Within LDA, MnP-type nickel monosilicide (Pnma, orthorhombic) (+2% strain applied along the [100] axis) is found to have a V/N of 12 Å3/atom. Experimentally, unstrained NiSi (Pnma) has a volume of 12.09 Å³/atom (diffraction). Within PBEsol, CaSc3N (Pm-3m) (remark: without LO-TO splitting) is found to have a maximum zone-center phonon frequency (no LO-TO splitting) of 313 cm⁻¹. ordered Al0.5Ga0.5P0.75As0.25 (P3m1, trigonal) was studied in r²SCAN, where its softest optical mode frequency at q = 0 (negative if unstable) equals 65.75 cm⁻¹. Si2TiS3Se3 (P3m1, trigonal) was studied in rVV10 (remark: without LO-TO splitting), where its maximum zone-center phonon frequency (no LO-TO splitting) equals 494 cm⁻¹. ordered InP0.25As0.75 (C2/m, monoclinic) was studied in PBEsol, where its compression modulus equals 74 GPa. Within HSE06+BSE, ZnLiNaS2 (P3m1, trigonal) is found to have a refractive index at 589 nm including excitonic effects of 2.390. Within PBEsol, HfTiO4 (I41md) is found to have an E_f of -3.3 eV atom⁻¹. In experiments on HfTiO4 (orthorhombic alpha-PbO2 type, disordered, Pbcn), the formation enthalpy is -2034 kJ/mol (powder, 298 K, oxide-melt solution calorimetry with tabulated oxide enthalpies). Within RPA@r2SCAN, sodium azide (C2/m, monoclinic) is found to have a ΔE (vs. R-3m phase) of 1.73 meV/atom. Sc4Se3SCl4 (Fmm2, orthorhombic) (-2% biaxial strain parallel to (001)) was studied in DD-RSH-CAM, where its calculated Eg equals 2.9 eV. B1 scandium monosulfide (+2.4% strain applied along the [110] axis) was studied in HSE06, where its softest optical mode frequency at q = 0 (negative if unstable) equals 317.2 cm⁻¹. Within HSE06, Sn2Pd2AuSb (R-3m, rhombohedral) is found to have a calculated Eg of 0.0 eV. Within HISS, SnAlZn4La6 (I4/mmm, tetragonal) is found to have a calculated Eg of 0.0 eV.